{"formula": "(101) Mg3NaKO4 surface", "sg": "P-1", "xc": "r²SCAN", "surface energy σ [J/m^2]": 0.7}
{"formula": "Cr2Ta2C3", "sg": "R-3m", "xc": "r²SCAN", "magnetic moment [μB/atom]": 0.0}
{"formula": "Ti3Sc2Si4", "sg": "P21/c", "xc": "r2SCAN+rVV10", "bulk elastic modulus [GPa]": 132}
{"formula": "SrGa2Sb2", "sg": "R-3m", "case": "(10-14) surface", "xc": "r²SCAN", "E_vac − E_VBM [eV]": 3.8}
{"formula": "Li3La3In8", "sg": "Immm", "xc": "r2SCAN+rVV10", "volumetric mass density [g/cc]": 6.44, "decomposition energy ΔEd (compound minus competing phases) [meV atom⁻¹]": 15, "cohesive energy [eV per atom]": 3.32, "density of states at the Fermi energy [per eV per atom]": 0.32}
{"formula": "Li3Ni4SbO8", "sg": "C2/m", "case": "(10-1) surface", "xc": "r2SCAN+U", "surface energy σ [J/m^2]": 1.7}
{"formula": "LaNi2In2", "sg": "I4/mmm", "case": "(112) surface, no spin", "xc": "r2SCAN+rVV10", "WF [eV]": 3.9}
{"formula": "SrHfAs2O8", "sg": "C2/m", "xc": "r²SCAN", "shear modulus μ [GPa]": 38, "E-modulus [GPa]": 94}
{"formula": "(21-30) Al2FeZr6 surface", "sg": "P-62m", "xc": "r2SCAN+rVV10", "surface energy σ [J/m^2]": 2.0}
{"formula": "(12-32) Ga2Co15Y2 surface", "sg": "R-3m", "xc": "r²SCAN", "surface energy σ [J/m^2]": 2.0}
{"formula": "orthorhombic VInO4", "xc": "r2SCAN, quasi-harmonic to first order", "direction-averaged linear expansion coefficient αL(300 K) computed with the r2SCAN functional [ppm/K]": 4.8, "linear thermal expansivity α averaged from 300 K to 1000 K using the r2SCAN meta-GGA [ppm/K]": 6.0, "Grüneisen γ (300 K, r²SCAN)": 0.52, "thermal pressure coefficient αK_T at room temperature calculated with r²SCAN [MPa/K]": 1.15}
{"formula": "GaY6Si2", "sg": "Immm", "xc": "r²SCAN", "magnetic moment [μB/atom]": 0.0}
{"formula": "chalcopyrite AlAgS2", "sg": "I-42d", "xc": "HSE", "magnetic moment [μB/atom]": 0.0}
{"formula": "Ga8In7VSb16", "sg": "I-42m", "xc": "r2SCAN+rVV10", "average volume per atom [Å3/atom]": 31}
{"formula": "ZnGd3O", "sg": "Pm-3m", "xc": "r²SCAN", "average volume per atom [Å3/atom]": 22}
{"formula": "(111) Ni2FeO5B surface", "sg": "Pbam", "xc": "r2SCAN+U", "surface energy σ [J/m^2]": 1.4}
{"formula": "CrV5", "sg": "Cmmm", "xc": "r²SCAN", "bulk elastic modulus [GPa]": 157}
{"formula": "(310) Zr4YN4 surface", "sg": "I4/m", "xc": "r²SCAN", "remark": "on (310), O next to Y and Zr, H to N, Y and Zr", "Ea(H2O* dissociation, r2SCAN) [eV]": 0.16, "H2O dissociation TS energy (r2SCAN) [eV]": -0.51}
{"formula": "AlMo4V5", "sg": "P4/mmm", "xc": "r2SCAN+rVV10", "E_f [eV per atom]": -0.2}
{"formula": "TaTiKO5", "sg": "Pnma", "xc": "GGA-PBEsol", "shear modulus μ [GPa]": 38, "E-modulus [GPa]": 97}
{"formula": "(101) Pb2Zr6O surface", "sg": "P4/mnc", "xc": "BEEF-vdW, on RPBE's structures", "adsorption energy ΔE_H calculated with the BEEF-vdW functional [eV]": -1.08}
{"formula": "Sc5Si3", "sg": "P63/mcm", "xc": "GGA-PBEsol", "average volume per atom [Å3/atom]": 19}
{"formula": "TmPt2B", "sg": "P6222", "xc": "r²SCAN", "bulk elastic modulus [GPa]": 180}
{"formula": "Cu6Ca2P5", "sg": "I4/mmm", "xc": "r2SCAN+rVV10", "E_f [eV per atom]": -0.6}
{"formula": "V7Ta3Si6", "sg": "P-62m", "xc": "r²SCAN", "magnetic moment [μB/atom]": 0.2}
{"formula": "U5O4S5", "sg": "I4/mmm", "xc": "GGA-PBEsol", "E_f [eV per atom]": -2.2}
{"formula": "SnAuAg6", "sg": "Pmm2", "xc": "r2SCAN+rVV10", "theoretical bandgap [eV]": 0.0}
{"formula": "Ga2BiS4", "sg": "P4/nnc", "xc": "r2SCANh", "theoretical direct band gap [eV]": 3.53, "theoretical fundamental gap including spin–orbit effects [eV]": 2.51, "volumetric mass density [g/cc]": 4.55, "decomposition energy ΔEd (compound minus competing phases) [meV atom⁻¹]": -33}
{"formula": "Sc7YAg8Cs16Br48", "sg": "Fm-3m", "xc": "HSEsol", "E_f [eV per atom]": -1.7}
{"formula": "Y2EuO4", "sg": "Fd-3m", "xc": "r2SCAN+rVV10", "average volume per atom [Å3/atom]": 16}
{"formula": "ordered ZnTe0.2Se0.8", "sg": "I-4m2", "xc": "r2SCAN+rVV10", "E_f [eV per atom]": -0.8}
{"formula": "MnCaO3", "sg": "Pnma", "experiment": "band gap = 1.55 eV (onset of optical conductivity)", "xc": "HSE", "theoretical direct band gap [eV]": 2.59}